When a neutral vacant O site (4-fold site) in InAlO3 (#194) (simulation box of 40 atoms) is calculated with B3LYP (remark: doubtful), the calculated maximum gap around the Fermi energy is 2.195 eV.
When Cd4Zn4SbSe5Te2 (#1) (two dopants in close proximity) is calculated with HSE06+D3(BJ), the calculated maximum gap around the Fermi energy is 1.545 eV and the calculated energy separation between the highest filled and lowest empty states is 1.545 eV.
We ran hybrid DFT (HSE06) on a neutral vacant Ti site in ordered Hf0.5Ti0.5O2 (#7) (simulation box of 24 atoms) and found that its calculated maximum gap around the Fermi energy is 1.701 eV, its calculated energy separation between the highest filled and lowest empty states is 0.957 eV, its net spin magnetisation per cell is 4 μB and its maximum site-projected spin moment is 0.729 μB. When Hf0.5Ti0.5O2 (orthorhombic, Pbcn) is measured, the optical gap is 3.42 eV (film, annealed, indirect allowed transition, XPS Hf:Ti 0.38:0.62, optical absorption).
We ran DFT (PBE) on a neutral vacant As site in GaAs (#119) (biaxially strained by +1% in the (001) plane, cell of 32 atoms) and found that its calculated maximum gap around the Fermi energy is 0.614 eV and its calculated energy separation between the highest filled and lowest empty states is 0.000 eV. Measurements on undoped GaAs (F-43m) find a band gap of 1.5 eV (300 K).
When a neutral S antisite on the Se site in ordered Cd0.5Mg0.5S0.5Se0.5 (#160) (simulation box of 28 atoms) is calculated with DFT (PBEsol), the calculated maximum gap around the Fermi energy is 1.333 eV and the calculated energy separation between the highest filled and lowest empty states is 1.333 eV.
We ran HSE06@PBE on ordered CdSe0.4Te0.6 (#8) and found that its calculated maximum gap around the Fermi energy is 1.150 eV and its calculated energy separation between the highest filled and lowest empty states is 1.150 eV. As measured, CdSe0.4Te0.6 (alloy) has a band gap of 1.32 eV (minimum of gap versus composition).
When a neutral Zn vacancy in MgZnO2 (P3m1) (36-atom cell) is calculated with DFT (PBE), the calculated maximum gap around the Fermi energy is 1.929 eV and the calculated energy separation between the highest filled and lowest empty states is 0.000 eV. In experiments on MgZnO2 (alloy, P63mc), the band gap is 4.5 eV (film).
We ran HSE06@PBE on a N substitutional on O (3-fold site) in high-temperature clinoenstatite (MgSiO3) (4.17% N doping) (remark: doubtful) and found that its calculated maximum gap around the Fermi energy is 3.131 eV. In the lab, undoped MgSiO3 (enstatite, Pbca) shows a band gap of 8.8 eV (300 K, normal-incidence specular reflectance).
We ran DFT (PBEsol) on a 2D slab of GaS and found that its calculated maximum gap around the Fermi energy is 2.476 eV and its calculated energy separation between the highest filled and lowest empty states is 2.476 eV.
We ran HSEsol on a C substitutional on N in β-TaNO (1 out of 8) and found that its calculated maximum gap around the Fermi energy is 1.235 eV, its calculated energy separation between the highest filled and lowest empty states is 0.871 eV, its net spin magnetisation per cell is 0.998 μB and its maximum site-projected spin moment is 0.279 μB. As measured, undoped TaNO (P21/c) has a band gap of 2.4 eV (powder, diffuse reflectance).
We ran HSEsol on GeSiN2O (#4) and found that its calculated maximum gap around the Fermi energy is 5.372 eV and its calculated energy separation between the highest filled and lowest empty states is 5.372 eV.
We ran DFT (r2SCAN) on Li5VP2O9 (#140) and found that its calculated maximum gap around the Fermi energy is 1.775 eV and its calculated energy separation between the highest filled and lowest empty states is 0.000 eV.
We ran DFT (r2SCAN) on Sn substituting for In in InAlN2 (R-3m) (25% Sn) and found that its calculated maximum gap around the Fermi energy is 0.814 eV and its calculated energy separation between the highest filled and lowest empty states is 0.000 eV. In the lab, Al0.5In0.5N (alloy, wurtzite, P63mc) shows an optical gap of 2.56 eV (film, sputtered on sapphire, degenerate n-type 10^20-10^21 cm-3, Burstein-Moss shifted).
We ran TPSS on a neutral vacant C site (next to 2 Si and 2 Sn) in ordered Sn0.2Si0.8C (#44) (simulation box of 30 atoms) and found that its calculated maximum gap around the Fermi energy is 1.088 eV and its calculated energy separation between the highest filled and lowest empty states is 0.000 eV.
We ran DFT (PBE) on a Ge substitutional on vanadium in zircon-type GdVO4 (16.7% Ge doping) and found that its calculated maximum gap around the Fermi energy is 2.886 eV and its calculated energy separation between the highest filled and lowest empty states is 0.028 eV.
We ran DFT (PBE) on a neutral Si antisite on the C site (site 1 of 2) in SiC (#186) (biaxially strained by +3.6% in the (0001) plane, cell of 32 atoms) and found that its calculated maximum gap around the Fermi energy is 0.844 eV and its calculated energy separation between the highest filled and lowest empty states is 0.844 eV. In the lab, undoped SiC (4H, P63mc) shows a band gap of 3.2 eV (300 K).
When a neutral vacant Al site in Ga5AlAs6 (#146) (simulation box of 48 atoms) is calculated with HSE06+D3(BJ), the calculated maximum gap around the Fermi energy is 0.704 eV, the calculated energy separation between the highest filled and lowest empty states is 0.000 eV and the maximum site-projected spin moment is 0.088 μB.
When a neutral vacant Hf site (site 1 of 2) in ordered Hf0.75Zr0.25O2 (#111) (simulation box of 24 atoms) is calculated with PBE0@PBE, the calculated maximum gap around the Fermi energy is 2.884 eV, the calculated energy separation between the highest filled and lowest empty states is 2.615 eV, the net spin magnetisation per cell is 4 μB and the maximum site-projected spin moment is 0.437 μB.
When MoWS4 (P-6m2) is calculated with HSE03, the calculated maximum gap around the Fermi energy is 1.212 eV and the calculated energy separation between the highest filled and lowest empty states is 1.212 eV. Experimentally, MoWS4 (alloy, P63/mmc) has a band gap of 1.4 eV (photoluminescence at ambient conditions).
When TiPtSi (#216) is calculated with hybrid DFT (HSE06), the calculated maximum gap around the Fermi energy is 1.671 eV and the calculated energy separation between the highest filled and lowest empty states is 1.671 eV.
When a neutral vacant Se site in tetradymite-type Bi2Se2Te (simulation box of 35 atoms) is calculated with hybrid DFT (HSE06), the calculated maximum gap around the Fermi energy is 0.739 eV and the calculated energy separation between the highest filled and lowest empty states is 0.739 eV. When undoped Bi2Se2Te (alloy, R-3m) is measured, the band gap is 0.25 eV (ARPES at 10-80 K).
We ran HSE06@PBE on Sn substituting for Si (site 3 of 3) in Si6C5Ge (P31m) (1 in 18) and found that its calculated maximum gap around the Fermi energy is 2.215 eV and its calculated energy separation between the highest filled and lowest empty states is 2.215 eV.
We ran HSE06@PBE on a B substitutional on Ge in α-cristobalite GeO2 (#92) (1 out of 8) and found that its calculated maximum gap around the Fermi energy is 3.492 eV, its calculated energy separation between the highest filled and lowest empty states is 1.361 eV, its net spin magnetisation per cell is 1 μB and its maximum site-projected spin moment is 0.181 μB. As measured, undoped GeO2 (rutile, P42/mnm) has a band gap of 4.68 eV (10 K, optical absorption).
We ran PBE0@PBE on a neutral vacant Se site (site 4 of 4) in ordered W0.75Mo0.25SSe (#1) (simulation box of 24 atoms) and found that its calculated maximum gap around the Fermi energy is 1.550 eV and its calculated energy separation between the highest filled and lowest empty states is 1.550 eV.